First-principles data

Q: What does r2SCAN meta-GGA give for WCo3PtNi3 in P-4m2 (-1% [110] uniaxial strain)?
A: The average volume per atom is 11.8 Å3/atom.

Q: What does MACE-MPA-0 (machine-learned potential) give for Al3Ta3N8 in Pm?
A: The average volume per atom is 13.3 Å3/atom.

Q: What does DFT (PBEsol) give for NaCoF3 in Cmcm?
A: The average volume per atom is 11.2 Å3/atom.
As measured, NaCoF3 (Pnma) has a volume of 11.83 Å³/atom (293 K, diffraction).

Task: estimate the PBE+D3(BJ) result for WSTe in R3m.
Answer: average volume per atom 20.3 Å3/atom

Task: estimate the DFT-LDA result for alpha-SnSe.
Answer: average volume per atom 25.9 Å3/atom
When SnSe (Fm-3m) is measured, the volume is 27.27 Å³/atom (diffraction).

Q: What does DFT-LDA give for rock-salt NaBr in Fm-3m?
A: The average volume per atom is 24.6 Å3/atom.
When it is measured, the volume is 26.64 Å³/atom (diffraction).

Q: What does PET-OMAD-S (machine-learned potential) give for Zr3TiO8 in P-4m2 (pressure: 2.5 GPa)?
A: The average volume per atom is 10.6 Å3/atom.

Task: estimate the DFT-LDA result for ZrSeN2S in I-4m2.
Answer: average volume per atom 15.4 Å3/atom

Task: estimate the DFT (PBEsol) result for CaTa2O6 in P4_2/mnm.
Answer: average volume per atom 12.6 Å3/atom
Experimentally, CaTa2O6 (Pnma) has a volume of 12.41 Å³/atom (diffraction).

Q: What does DFT (PBEsol) give for SrSiSb in R3?
A: The average volume per atom is 29.1 Å3/atom.

Q: What does DFT (PBE) give for Mg6SiSnGe in Imm2 (+2.4% (010) biaxial strain)?
A: The average volume per atom is 24.0 Å3/atom.

Q: What does DFT-LDA give for RuNiAl2 in P4/mmm (+2.4% [001] uniaxial strain)?
A: The average volume per atom is 12.3 Å3/atom.

Q: What does PET-OMAD-S (machine-learned potential) give for AlGaBi2 in P4/mmm?
A: The average volume per atom is 24.8 Å3/atom.

Q: What does PBE+U give for Fe2B2O5 in P-1?
A: The average volume per atom is 10.5 Å3/atom.

Task: estimate the DFT (PBEsol) result for Sr2TiPbO6 in P4/mmm.
Answer: average volume per atom 13.4 Å3/atom

Q: What does DFT-LDA give for cubic ScPb2TaO6?
A: The average volume per atom is 13.0 Å3/atom.

Q: What does rigid-ion Morse (force field) give for TiSiO4 in C2?
A: The average volume per atom is 14.0 Å3/atom.

Task: estimate the DFT (PBE) result for Ta3Nb2C5 in C2/m (+2.4% biaxial strain in the (001) plane).
Answer: average volume per atom 11.6 Å3/atom

Task: estimate the DFT-LDA result for SnC in P6_3mc.
Answer: average volume per atom 15.9 Å3/atom

Task: estimate the DFT (PBE) result for RbLuSe2 in R-3m.
Answer: average volume per atom 30.0 Å3/atom
Experiment gives it a volume of 29.06 Å³/atom (153 K, diffraction).

Task: estimate the MACE-MPA-0+D3(BJ) (machine-learned potential) result for Ba2ScNbO6 in Pmm2.
Answer: average volume per atom 14.4 Å3/atom

Q: What does GFN1-xTB (tight binding) give for ZrSi3C2Ge2 in R3m (at 16 GPa)?
A: The average volume per atom is 14.6 Å3/atom.

Task: estimate the DFT (PBEsol) result for Y2InGaO6 in P-6m2 (at 4 GPa).
Answer: average volume per atom 12.8 Å3/atom

Task: estimate the PBE+D3(BJ) result for ZrPtP2Cl2 in Pm (+0.5% [100] uniaxial strain).
Answer: average volume per atom 20.8 Å3/atom